Simulation summary

- LaMg2TaN4 (P3121), temperature: 300: Boltzmann equation in r2SCAN BTE-calculated mean phonon thermal conductivity κph at 300 K using the r²SCAN functional 3.00 W m⁻¹ K⁻¹, minimum principal component of κph(300 K) from the BTE at the r²SCAN level 2.87 W m⁻¹ K⁻¹, lattice thermal conductivity anisotropy ratio κ_max/κ_min at 300 K (BTE, r2SCAN) 1.13, mean relative phonon linewidth at 300 K (r2SCAN) 2.3 %, coherence fraction κC/(κP + κC) at 300 K from r2SCAN BTE calculations 15.17 %
- BaCdO2 (Pnma, orthorhombic), temperature: 300: Boltzmann equation in r2SCAN BTE-calculated mean phonon thermal conductivity κph at 300 K using the r²SCAN functional 3.62 W m⁻¹ K⁻¹, minimum principal component of κph(300 K) from the BTE at the r²SCAN level 3.42 W m⁻¹ K⁻¹, lattice thermal conductivity anisotropy ratio κ_max/κ_min at 300 K (BTE, r2SCAN) 1.17, mean relative phonon linewidth at 300 K (r2SCAN) 3.9 %, off-diagonal share of κ_lat at 300 K with the r2SCAN meta-GGA 9.00 %
- ordered Mg0.5Zn0.5S (P-4m2, tetragonal), temperature: 300: Boltzmann equation in r2SCAN+rVV10 BTE-calculated mean phonon thermal conductivity κph at 300 K using the r²SCAN functional 17.84 W m⁻¹ K⁻¹, lattice thermal conductivity along the least conductive direction at 300 K (dispersion-corrected r2SCAN) 15.4 W m⁻¹ K⁻¹, lattice thermal conductivity anisotropy ratio κ_max/κ_min at 300 K (BTE, r2SCAN) 1.23, mean relative phonon linewidth at 300 K (BTE, r2SCAN) 1.00 %, coherence fraction κC/(κP + κC) at 300 K from r2SCAN BTE calculations 0.54 %
- AlAsO4 (I41md), temperature: 300: Boltzmann equation in r2SCAN BTE-calculated mean phonon thermal conductivity κph at 300 K using the r²SCAN functional 26.85 W m⁻¹ K⁻¹, minimum principal component of κph(300 K) from the BTE at the r²SCAN level 25.02 W m⁻¹ K⁻¹, lattice thermal conductivity anisotropy ratio κ_max/κ_min at 300 K (BTE, r2SCAN) 1.22, mean relative phonon linewidth at 300 K (BTE, r2SCAN) 0.85 %, coherence fraction κC/(κP + κC) at 300 K from r2SCAN BTE calculations 1.83 %
- zircon-type HfSiO4, temperature: 300: Boltzmann equation in r2SCAN BTE-calculated mean phonon thermal conductivity κph at 300 K using the r²SCAN functional 20.29 W m⁻¹ K⁻¹, minimum principal component of κph(300 K) from the BTE at the r²SCAN level 19.35 W m⁻¹ K⁻¹, lattice thermal conductivity anisotropy ratio κ_max/κ_min at 300 K (BTE, r2SCAN) 1.15, mean relative phonon linewidth at 300 K (BTE, r2SCAN) 1.00 %, coherence fraction κC/(κP + κC) at 300 K from r2SCAN BTE calculations 2.00 %; vs measured: thermal conductivity = 11 W/(m K) (polycrystal, 295 K)
- AgCuSc2Te4 (R3m, rhombohedral), temperature: 300: Boltzmann equation in r2SCAN BTE-calculated mean phonon thermal conductivity κph at 300 K using the r²SCAN functional 1.44 W m⁻¹ K⁻¹, minimum principal component of κph(300 K) from the BTE at the r²SCAN level 1.06 W m⁻¹ K⁻¹, lattice thermal conductivity anisotropy ratio κ_max/κ_min at 300 K (BTE, r2SCAN) 1.54, mean relative phonon linewidth at 300 K (BTE, r2SCAN) 4.72 %, coherence fraction κC/(κP + κC) at 300 K from r2SCAN BTE calculations 9.43 %
- Cu3TiTa3O11 (Cc, monoclinic), temperature: 300: Boltzmann equation in r2SCAN BTE-calculated mean phonon thermal conductivity κph at 300 K using the r²SCAN functional 1.61 W m⁻¹ K⁻¹, minimum principal component of κph(300 K) from the BTE at the r²SCAN level 1.29 W m⁻¹ K⁻¹, lattice thermal conductivity anisotropy ratio κ_max/κ_min at 300 K (BTE, r2SCAN) 1.70, mean relative phonon linewidth at 300 K (BTE, r2SCAN) 5.17 %, coherence fraction κC/(κP + κC) at 300 K from r2SCAN BTE calculations 47.59 %
- Mg18O17(O2) (P-3m1, trigonal), temperature: 300: Boltzmann equation in r2SCAN BTE-calculated mean phonon thermal conductivity κph at 300 K using the r²SCAN functional 30.40 W m⁻¹ K⁻¹, mean relative phonon linewidth at 300 K (r2SCAN) 0.8 %, coherence fraction κC/(κP + κC) at 300 K from r2SCAN BTE calculations 8.08 %
- BeNiO2 (P4_2/mmc, tetragonal), temperature: 300, grain: 20: Boltzmann equation in r2SCAN BTE-calculated mean phonon thermal conductivity κph at 300 K using the r²SCAN functional 134.65 W m⁻¹ K⁻¹, minimum principal component of κph(300 K) from the BTE at the r²SCAN level 91.14 W m⁻¹ K⁻¹, lattice thermal conductivity anisotropy ratio κ_max/κ_min at 300 K (BTE, r2SCAN) 1.72, mean relative phonon linewidth at 300 K (BTE, r2SCAN) 0.22 %, coherence fraction κC/(κP + κC) at 300 K from r2SCAN BTE calculations 0.16 %, average lattice thermal conductivity at 300 K for a grain size of 20 nm (r2SCAN) 24.2 W m⁻¹ K⁻¹
- MgBe13Te14 (P3, trigonal), temperature: 300: Boltzmann equation in r2SCAN BTE-calculated mean phonon thermal conductivity κph at 300 K using the r²SCAN functional 24.13 W m⁻¹ K⁻¹, lattice thermal conductivity along the least conductive direction at 300 K (r2SCAN) 20.6 W m⁻¹ K⁻¹, lattice thermal conductivity anisotropy ratio κ_max/κ_min at 300 K (BTE, r2SCAN) 1.52, mean relative phonon linewidth at 300 K (BTE, r2SCAN) 0.41 %
- sulvanite-type Cu3TaTe4, temperature: 300: Boltzmann equation in r2SCAN BTE-calculated mean phonon thermal conductivity κph at 300 K using the r²SCAN functional 4.43 W m⁻¹ K⁻¹, minimum principal component of κph(300 K) from the BTE at the r²SCAN level 4.43 W m⁻¹ K⁻¹, lattice thermal conductivity anisotropy ratio κ_max/κ_min at 300 K (BTE, r2SCAN) 1.00, mean relative phonon linewidth at 300 K (r2SCAN) 1.3 %, coherence fraction κC/(κP + κC) at 300 K from r2SCAN BTE calculations 0.98 %
- SnGeSiO6 (P312, trigonal), temperature: 300: Boltzmann equation in r2SCAN BTE-calculated mean phonon thermal conductivity κph at 300 K using the r²SCAN functional 30.58 W m⁻¹ K⁻¹, lattice thermal conductivity along the least conductive direction at 300 K (r2SCAN) 29.8 W m⁻¹ K⁻¹, lattice thermal conductivity anisotropy ratio κ_max/κ_min at 300 K (BTE, r2SCAN) 1.08, mean relative phonon linewidth at 300 K (BTE, r2SCAN) 0.67 %, coherence fraction κC/(κP + κC) at 300 K from r2SCAN BTE calculations 0.69 %
- Be2GeO4 (Pc, monoclinic), temperature: 300: Boltzmann equation in r2SCAN BTE-calculated mean phonon thermal conductivity κph at 300 K using the r²SCAN functional 51.43 W m⁻¹ K⁻¹, minimum principal component of κph(300 K) from the BTE at the r²SCAN level 43.32 W m⁻¹ K⁻¹, lattice thermal conductivity anisotropy ratio κ_max/κ_min at 300 K (BTE, r2SCAN) 1.36, mean relative phonon linewidth at 300 K (BTE, r2SCAN) 0.40 %, coherence fraction κC/(κP + κC) at 300 K from r2SCAN BTE calculations 0.00 %
- ordered SiAs0.5P0.5 (R3m, rhombohedral), temperature: 300: Boltzmann equation in r2SCAN+rVV10 BTE-calculated mean phonon thermal conductivity κph at 300 K using the r²SCAN functional 63.42 W m⁻¹ K⁻¹, minimum principal component of κph(300 K) from the BTE at the r²SCAN level 3.86 W m⁻¹ K⁻¹, r2SCAN+rVV10 anisotropy ratio (max/min) of the lattice thermal conductivity at 300 K 24.2, mean relative phonon linewidth at 300 K (dispersion-corrected r2SCAN) 0.4 %, coherence fraction κC/(κP + κC) at 300 K from r2SCAN BTE calculations 0.05 %
- Ge7Se (P2/m, monoclinic), temperature: 300: Boltzmann equation in r2SCAN (remark: without scattering by electrons) BTE-calculated mean phonon thermal conductivity κph at 300 K using the r²SCAN functional 10.98 W m⁻¹ K⁻¹, lattice thermal conductivity along the least conductive direction at 300 K (r2SCAN) 4.69 W m⁻¹ K⁻¹, lattice thermal conductivity anisotropy κ_max/κ_min at 300 K (r2SCAN) 3.9
- K2Mg4SiAs2 (I4/mmm, tetragonal), temperature: 300: Boltzmann equation in r2SCAN BTE-calculated mean phonon thermal conductivity κph at 300 K using the r²SCAN functional 4.55 W m⁻¹ K⁻¹, lattice thermal conductivity along the least conductive direction at 300 K (r2SCAN) 1.53 W m⁻¹ K⁻¹, lattice thermal conductivity anisotropy κ_max/κ_min at 300 K (r2SCAN) 4, mean relative phonon linewidth at 300 K (r2SCAN) 1.3 %, coherence fraction κC/(κP + κC) at 300 K from r2SCAN BTE calculations 3.64 %
- Tl2Ag2HgZn3As4Se12 (C2, monoclinic), temperature: 300: Boltzmann equation in r2SCAN BTE-calculated mean phonon thermal conductivity κph at 300 K using the r²SCAN functional 0.28 W m⁻¹ K⁻¹, minimum principal component of κph(300 K) from the BTE at the r²SCAN level 0.28 W m⁻¹ K⁻¹, lattice thermal conductivity anisotropy ratio κ_max/κ_min at 300 K (BTE, r2SCAN) 1.03, mean relative phonon linewidth at 300 K (r2SCAN) 5.8 %, off-diagonal share of κ_lat at 300 K with the r2SCAN meta-GGA 56 %
- ZnBe3Se4 (P-43m, cubic), temperature: 300: Boltzmann equation in r2SCAN BTE-calculated mean phonon thermal conductivity κph at 300 K using the r²SCAN functional 28.09 W m⁻¹ K⁻¹, lattice thermal conductivity along the least conductive direction at 300 K (r2SCAN) 28.1 W m⁻¹ K⁻¹, lattice thermal conductivity anisotropy ratio κ_max/κ_min at 300 K (BTE, r2SCAN) 1.00, mean relative phonon linewidth at 300 K (BTE, r2SCAN) 0.50 %, coherence fraction κC/(κP + κC) at 300 K from r2SCAN BTE calculations 0.64 %
- Ga4GeO4 (I-4, tetragonal), temperature: 300: Boltzmann equation in r2SCAN BTE-calculated mean phonon thermal conductivity κph at 300 K using the r²SCAN functional 17.26 W m⁻¹ K⁻¹, lattice thermal conductivity along the least conductive direction at 300 K (r2SCAN) 17.2 W m⁻¹ K⁻¹, lattice thermal conductivity anisotropy ratio κ_max/κ_min at 300 K (BTE, r2SCAN) 1.02, mean relative phonon linewidth at 300 K (BTE, r2SCAN) 0.92 %, coherence fraction κC/(κP + κC) at 300 K from r2SCAN BTE calculations 0.68 %
- Cd2SeS (I-42d), temperature: 300, grain: 50: Boltzmann equation in r2SCAN BTE-calculated mean phonon thermal conductivity κph at 300 K using the r²SCAN functional 7.86 W m⁻¹ K⁻¹, minimum principal component of κph(300 K) from the BTE at the r²SCAN level 7.80 W m⁻¹ K⁻¹, lattice thermal conductivity anisotropy ratio κ_max/κ_min at 300 K (BTE, r2SCAN) 1.02, mean relative phonon linewidth at 300 K (BTE, r2SCAN) 2.23 %, coherence fraction κC/(κP + κC) at 300 K from r2SCAN BTE calculations 1.72 %, average lattice thermal conductivity at 300 K for a grain size of 50 nm (r2SCAN) 2.3 W m⁻¹ K⁻¹
- AlSi3C3N (P3m1, trigonal), temperature: 300: Boltzmann equation in r2SCAN BTE-calculated mean phonon thermal conductivity κph at 300 K using the r²SCAN functional 310.51 W m⁻¹ K⁻¹, lattice thermal conductivity along the least conductive direction at 300 K (r2SCAN) 229.5 W m⁻¹ K⁻¹, lattice thermal conductivity anisotropy ratio κ_max/κ_min at 300 K (BTE, r2SCAN) 1.53, mean relative phonon linewidth at 300 K (BTE, r2SCAN) 0.15 %, coherence fraction κC/(κP + κC) at 300 K from r2SCAN BTE calculations 0.04 %
- half-Heusler NbIrGe (F-43m, cubic), temperature: 300, grain: 20: Boltzmann equation in r2SCAN+rVV10 BTE-calculated mean phonon thermal conductivity κph at 300 K using the r²SCAN functional 33.23 W m⁻¹ K⁻¹, minimum principal component of κph(300 K) from the BTE at the r²SCAN level 33.23 W m⁻¹ K⁻¹, lattice thermal conductivity anisotropy ratio κ_max/κ_min at 300 K (BTE, r2SCAN) 1.00, mean relative phonon linewidth at 300 K (BTE, r2SCAN) 0.23 %, coherence fraction κC/(κP + κC) at 300 K from r2SCAN BTE calculations 0.45 %, direction-averaged lattice thermal conductivity κL for 20 nm grains at 300 K from dispersion-corrected r2SCAN 8 W m⁻¹ K⁻¹
- ZnInNS (Pmn2_1, orthorhombic), temperature: 300, grain: 20: Boltzmann equation in r2SCAN+rVV10 BTE-calculated mean phonon thermal conductivity κph at 300 K using the r²SCAN functional 27.61 W m⁻¹ K⁻¹, minimum principal component of κph(300 K) from the BTE at the r²SCAN level 23.48 W m⁻¹ K⁻¹, lattice thermal conductivity anisotropy ratio κ_max/κ_min at 300 K (BTE, r2SCAN) 1.38, mean relative phonon linewidth at 300 K (BTE, r2SCAN) 0.72 %, coherence fraction κC/(κP + κC) at 300 K from r2SCAN BTE calculations 0.23 %, direction-averaged lattice thermal conductivity κL for 20 nm grains at 300 K from dispersion-corrected r2SCAN 4.72 W m⁻¹ K⁻¹
- MgZnAsI (R-3m, rhombohedral), temperature: 300: Boltzmann equation in r2SCAN+rVV10 BTE-calculated mean phonon thermal conductivity κph at 300 K using the r²SCAN functional 2.00 W m⁻¹ K⁻¹, minimum principal component of κph(300 K) from the BTE at the r²SCAN level 0.68 W m⁻¹ K⁻¹, lattice thermal conductivity anisotropy ratio κ_max/κ_min at 300 K (BTE, r2SCAN) 3.90, mean relative phonon linewidth at 300 K (BTE, r2SCAN) 4.48 %, coherence fraction κC/(κP + κC) at 300 K from r2SCAN BTE calculations 9.69 %